Simulation summary

1. YCoP₂ [#119]: LDA N(E) within ~0.2 eV of E_F 0.681 states/eV per atom, avg. Fermi velocity v_F 3.359 10⁵ m/s
2. La₂Fe₂O₃S₂ [#139]: optB88-vdW N(E) within ~0.2 eV of E_F 0.499 states/eV per atom, degree of spin polarisation around E_F -18.94 %, maximum spin magnetic moment on a single atom 3.225 Bohr magnetons [observed: ordered moment = 3.3 μB (anti-Sr2MnO2Mn2Sb2 type, tetragonal, for Fe, 1.8 K, neutron powder diffraction)]
3. La₅Ag [#123], biaxially strained by +2% in the (110) plane: r2SCAN+rVV10 N(E) within ~0.2 eV of E_F 1.376 states/eV per atom, E_strained − E_unstrained 3.322 meV/atom, average in-plane stress (tensile positive) 0.708 GPa
4. TaSb₄ [#15]: HSE06 N(E) within ~0.2 eV of E_F 0.359 states/eV per atom
5. Rh₆Al₂B [#225]: LAK N(E) within ~0.2 eV of E_F 0.666 states/eV per atom
6. Zr₅Cd [#65]: HSE06 (remark: doubtful: the average over energy may be far from the value at the Fermi level itself, and can even change the other way) N(E) within ~0.2 eV of E_F 0.863 states/eV per atom
7. YZn₂Ga₂ [#139], pressure: 3 GPa: HSE06 N(E) within ~0.2 eV of E_F 0.158 states/eV per atom
8. HfNbBN [#160]: LDA N(E) within ~0.2 eV of E_F 0.371 states/eV per atom, avg. Fermi velocity v_F 5.445 10⁵ m/s, free-carrier plasma energy averaged over all directions 5.252 eV, bare in-plane plasma frequency ω_p,ab 5.193 eV, c-axis Drude plasma frequency 5.370 eV, direction-averaged ρλ 10.43 10⁻¹⁶ Ω m²
9. Y₂NBi [#129], biaxially strained by -2% in the (110) plane: r²SCAN N(E) within ~0.2 eV of E_F 0.075 states/eV per atom, E_strained − E_unstrained 11.55 meV/atom, average in-plane stress (tensile positive) -4.151 GPa
10. ZrSe [P4/nmm]: HSE06 N(E) within ~0.2 eV of E_F 0.531 states/eV per atom, avg. Fermi velocity v_F 3.037 10⁵ m/s
11. HfTaN [#31], using the HfZrN cell parameters: GGA-PBEsol N(E) within ~0.2 eV of E_F 0.488 states/eV per atom, free-carrier plasma energy averaged over all directions 3.842 eV, direction-averaged ρλ 14.59 10⁻¹⁶ Ω m²
12. AuCuSb [F-43m], on the lattice of AuSnSb: rSCAN N(E) within ~0.2 eV of E_F 0.435 states/eV per atom, avg. Fermi velocity v_F 7.754 10⁵ m/s